PBEsol run on zinc silicate-II, +2.4% [001] uniaxial strain finished: lattice constant a = 6.963 Å, lattice constant c = 6.593 Å, density = 4.631 g/cm³, mean distance to the nearest neighbour = 1.739 Å, shortest distance from O to its first shell of neighbours = 1.650 Å, longest distance from O to its first shell of neighbours = 1.650 Å; vs experiment: unstrained Zn2SiO4 (I-42d): a = 7.007, c = 6.464 Å (diffraction structure refinement); unstrained Zn2SiO4 (willemite, R-3): density 4 g/cm³ (specific gravity)
PBE run on SnGeSi6 (#111), pressurized to 1.5 GPa finished: lattice constant a = 5.610 Å, lattice constant c = 5.616 Å, density = 3.381 g/cm³, mean distance to the nearest neighbour = 2.407 Å, shortest distance from Sn to its first shell of neighbours = 2.538 Å, longest distance from Sn to its first shell of neighbours = 2.538 Å
PBE+U run on Cr4Mn3AgO12 (#204) finished: lattice constant a = 7.469 Å
PBE run on NiAu2InSn (P3m1), at 4.5 GPa finished: lattice constant a = 4.426 Å, lattice constant c = 5.777 Å, density = 11.63 g/cm³, mean distance to the nearest neighbour = 2.717 Å, shortest distance from Au to its first shell of neighbours = 2.712 Å, longest distance from Au to its first shell of neighbours = 3.220 Å
LDA run on HfZrO4 (Pc), -2% biaxial strain in the (100) plane finished: lattice constant a = 5.136 Å, lattice constant b = 5.056 Å, lattice constant c = 5.116 Å, density = 8.454 g/cm³, mean distance to the nearest neighbour = 2.053 Å, shortest distance from O to its first shell of neighbours = 2.024 Å
PBEsol run on MgZn5O6 (#21), -3% [001] uniaxial strain finished: lattice constant a = 4.618 Å, lattice constant b = 13.86 Å, lattice constant c = 4.422 Å, density = 5.248 g/cm³, mean distance to the nearest neighbour = 1.969 Å, shortest distance from Mg to its first shell of neighbours = 1.964 Å
PBEsol run on Sc4InN5 (#12), -1% [100] uniaxial strain finished: lattice constant a = 10.43 Å, lattice constant b = 3.198 Å, lattice constant c = 7.783 Å, density = 5.335 g/cm³, mean distance to the nearest neighbour = 2.204 Å, shortest distance from Sc to its first shell of neighbours = 2.183 Å
PBEsol run on PbAl2ZrO6 (#44), under biaxial strain of -4.5% in the (010) plane finished: lattice constant a = 5.130 Å, lattice constant b = 7.858 Å, lattice constant c = 5.027 Å, density = 7.349 g/cm³, mean distance to the nearest neighbour = 1.925 Å, shortest distance from Pb to its first shell of neighbours = 2.293 Å